DFT results

Crystal, Space group, Theory, Remark, Result, experiment
VTiS₃, "P2₁/m, #11", r2SCAN, -, maximum local moment m_max 1.60 Bohr magnetons; Js 0.00 T; unsigned degree of spin polarisation at EF 0.00 %; magnetic energy difference ΔE = E_other − EFM (lowest-energy other order) -14 meV per magnetic atom, -
Ga₂Fe₃Mn, "C2/c, #15", r2SCAN, -, maximum local moment m_max 3.12 Bohr magnetons; Js 1.54 T; unsigned degree of spin polarisation at EF 11 %; magnetic energy difference ΔE = E_other − EFM (lowest-energy other order) 74 meV per magnetic atom, -
GaCo₃Fe₂, "P3̄m1, #164", r2SCAN, -, maximum local moment m_max 3.00 Bohr magnetons; Js 1.71 T; unsigned degree of spin polarisation at EF 65 %; magnetic energy difference ΔE = E_other − EFM (lowest-energy other order) 115 meV per magnetic atom, -
K2NiF4-type RuSr₂O₄, -, r2SCAN, the magnetic order is undecided, maximum local moment m_max 1.09 Bohr magnetons; Js 0.24 T; unsigned degree of spin polarisation at EF 99 %; magnetic energy difference ΔE = E_other − EFM (lowest-energy other order) 3 meV per magnetic atom, -
Mn5Fe3, Cmmm, r2SCAN, -, maximum local moment m_max 3.67 Bohr magnetons; Js 1.02 T; unsigned degree of spin polarisation at EF 84 %, -
Ca2MnO4, I4/mmm, r2SCAN, -, maximum local moment m_max 2.36 Bohr magnetons; Js 0.00 T; magnetic energy difference ΔE = E_other − EFM (lowest-energy other order) -87 meV per magnetic atom, "ordered moment 2 μB (tetragonal, for Mn, 4.2 K)"
NiIrSbO6, P42nm, r2SCAN+U, -, maximum local moment m_max 1.67 Bohr magnetons; Js 0.00 T; magnetic energy difference ΔE = E_other − EFM (lowest-energy other order) -55 meV per magnetic atom, -
NiBi₂O₆, "P3̄1m, #162", r2SCAN+U, -, maximum local moment m_max 1.74 Bohr magnetons; Js 0.00 T; magnetic energy difference ΔE = E_other − EFM (lowest-energy other order) -7 meV per magnetic atom, -
TiCoPt2, P4/mmm, r2SCAN, -, maximum local moment m_max 1.75 Bohr magnetons; Js 0.00 T; unsigned degree of spin polarisation at EF 0.00 %; magnetic energy difference ΔE = E_other − EFM (lowest-energy other order) -66 meV per magnetic atom, -
Y3SiN, P4/mbm, PBEsol, -, maximum local moment m_max 0.05 Bohr magnetons; Js 0.05 T; unsigned degree of spin polarisation at EF 7 %, -
spinel Cu₂GeO₄, -, r2SCAN, -, maximum local moment m_max 0.67 Bohr magnetons; Js 0.00 T; magnetic energy difference ΔE = E_other − EFM (lowest-energy other order) -22 meV per magnetic atom, "ordered moment 0.89 μB (for Cu, 2 K, neutron powder diffraction)"
Al2VO5, Pnnm, r2SCAN, -, maximum local moment m_max 0.72 Bohr magnetons; Js 0.00 T; magnetic energy difference ΔE = E_other − EFM (lowest-energy other order) -3 meV per magnetic atom, -
Sc5Mo2, C2/m, r2SCAN, -, maximum local moment m_max 0.88 Bohr magnetons; Js 0.00 T; unsigned degree of spin polarisation at EF 0.00 %; magnetic energy difference ΔE = E_other − EFM (lowest-energy other order) -8 meV per magnetic atom, -
ZrGd₂O₅, "Cmcm, #63", r2SCAN, -, maximum local moment m_max 6.83 Bohr magnetons; Js 0.00 T; magnetic energy difference ΔE = E_other − EFM (lowest-energy other order) -4 meV per magnetic atom, -
Sr4Ir6O19, I23, r2SCAN, -, maximum local moment m_max 0.51 Bohr magnetons; Js 0.00 T; unsigned degree of spin polarisation at EF 0.00 %; magnetic energy difference ΔE = E_other − EFM (lowest-energy other order) -19 meV per magnetic atom, -
ScTi2Al5, P4/mmm, r2SCAN, -, maximum local moment m_max 0.61 Bohr magnetons; Js 0.00 T; unsigned degree of spin polarisation at EF 0.00 %; magnetic energy difference ΔE = E_other − EFM (lowest-energy other order) -13 meV per magnetic atom, -
Co₄GdB, "P6/mmm, #191", r2SCAN, -, maximum local moment m_max 7.23 Bohr magnetons; Js 0.40 T; unsigned degree of spin polarisation at EF 32 %; magnetic energy difference ΔE = E_other − EFM (lowest-energy other order) -49 meV per magnetic atom, "saturation moment per atom 0.542 μB (CeCo4B type, 4.2 K)"
Li4Mn3O8, R-3m, r2SCAN+U, the magnetic order is undecided, maximum local moment m_max 2.63 Bohr magnetons; Js 0.76 T; magnetic energy difference ΔE = E_other − EFM (lowest-energy other order) 0.0 meV per magnetic atom, -
Ru₂Sc₇Te₂, "Imm2, #44", r2SCAN, the magnetic order is undecided, maximum local moment m_max 0.38 Bohr magnetons; Js 0.00 T; unsigned degree of spin polarisation at EF 0.00 %; magnetic energy difference ΔE = E_other − EFM (lowest-energy other order) -2 meV per magnetic atom, -
Nd₃N₂, "P3̄m1, #164", r2SCAN, 4f moments left out, maximum local moment m_max 0.03 Bohr magnetons; Js 0.05 T; unsigned degree of spin polarisation at EF 36 %, -
Co₇Fe, "Fm3̄m, #225", r2SCAN, -, maximum local moment m_max 2.93 Bohr magnetons; Js 2.06 T; unsigned degree of spin polarisation at EF 59 %; magnetic energy difference ΔE = E_other − EFM (lowest-energy other order) 161 meV per magnetic atom, -
V₄BaO₉, "P2/c, #13", r2SCAN+U, -, maximum local moment m_max 0.78 Bohr magnetons; Js 0.00 T; magnetic energy difference ΔE = E_other − EFM (lowest-energy other order) -3 meV per magnetic atom, -
Ni3Rh5, Cmmm, r2SCAN, -, maximum local moment m_max 1.01 Bohr magnetons; Js 0.67 T; unsigned degree of spin polarisation at EF 28 %; magnetic energy difference ΔE = E_other − EFM (lowest-energy other order) 48 meV per magnetic atom, -
AlPu₂Si₂, "Immm, #71", r2SCAN, the magnetic order is undecided, maximum local moment m_max 4.90 Bohr magnetons; Js 1.24 T; unsigned degree of spin polarisation at EF 44 %, -